Formula; Space group; System; lab value; Theory; Remark; Result
Li₄NH; I4₁/a; -; -; PBE0@PBE; -; calculated band gap 3.7 eV
NiYBa₃O₆; R3̄c; -; -; PBE+U; -; "lattice constant a 10.34 Å; lattice constant c 11.56 Å"
SnSb₂Te₄; -; 2D sheet; -; HSE06@PBE; -; calculated band gap 0.8 eV
PdFeMn; P3m1; -; -; GGA-PBE; not the ground state; volume 14 Å³/atom
Cu2ZrSiO6; R3; -; -; GGA-PBEsol; -; volume 10 Å³/atom
HfPbO₃; P4mm; -; HfPbO3 (Pbam): volume 14.12 Å³/atom (diffraction); GGA-PBE; -; volume 15 Å³/atom
Ca4ZnO5; I4/mmm; -0.8% uniaxial strain along [001]; -; GGA-PBE; -; electron effective mass 0.47 m_e
Ge₂OF₂; C2/m; -; -; HSE06@PBE; -; calculated band gap 4.1 eV
AlIn₅P₆; P3m1; -; -; GGA-PBE; -; volume 25 Å³/atom
GaCoMn₂N; P4/mmm; +6.75% shear, axes [100] and [001]; -; PET-OMat-S (machine-learned potential); -; "energy relative to the unstrained cell 10.89 meV/atom; shear stress 4.713 GPa"
B₂NP; P6̄m2; under 3 GPa; -; vdW-DF; -; hole mass (harmonic mean over directions) 0.147 m_e
ordered Al₀.₅In₀.₅GaO₃; R3; -; -; GGA-PBEsol; doubtful; hole mass (harmonic mean over directions) 1.587 m_e
Ni₃RuSi₄; Pm; -; -; WC; -; density of states within about 0.2 eV of the Fermi level 0.223 states/eV per atom
HfCuNaSe₃; Pnma; -; HfCuNaSe3 (P21/m): band gap 1.3 eV (powder, diffuse reflectance); optB88-vdW; -; calculated band gap 0.4 eV
Hg₆Si₂O₇; -; 2D sheet, uniaxially strained by +2.4% along a shortest lattice vector, transverse dimensions unchanged; -; GGA-PBE; -; electron affinity 3.7 eV
ordered SnS₀.₂₅Se₀.₇₅; Pm; -; -; rVV10; -; mean distance from the Sn site to its 3 nearest neighbours 2.803 Å
CuCoTa; Cmcm; -; -; EAM (force field); without LO-TO splitting; highest zone-center phonon 390 cm-1
NaCl; -; uniaxial strain ∥ [111]: -1.5%; NaCl (Fm-3m): highest zone-centre phonon 164 cm⁻¹ (film, far-infrared transmission); PBE+D3; without LO-TO splitting; highest zone-center phonon 154 cm-1
Sr2HfNbO6; P4/mmm; -; -; GGA-PBE; -; density of states within about 0.2 eV of the Fermi level 0.279 states/eV per atom
Co₅Ru₃Si₈; Cm; -; -; GGA-PBE; -; mean distance from the Ru site to its 10 nearest neighbours 2.591 Å
MnReYbSb₂; P3m1; -; -; GGA-PBE; -; volume 23 Å³/atom
Cu₄AgNi; Cm; -; -; GGA-PBE; -; density of states within about 0.2 eV of the Fermi level 0.415 states/eV per atom
Zn3STe2; Cm; +1.5% biaxial strain in the (010) plane; -; Stillinger-Weber (force field); -; "energy relative to the unstrained cell 4.706 meV/atom; mean in-plane stress, positive in tension 1.929 GPa"
AgLi₃; Fm3̄m; (001) plane strained biaxially by +0.8%; -; MACE-MPA-0 (machine-learned potential); -; volume 17 Å³/atom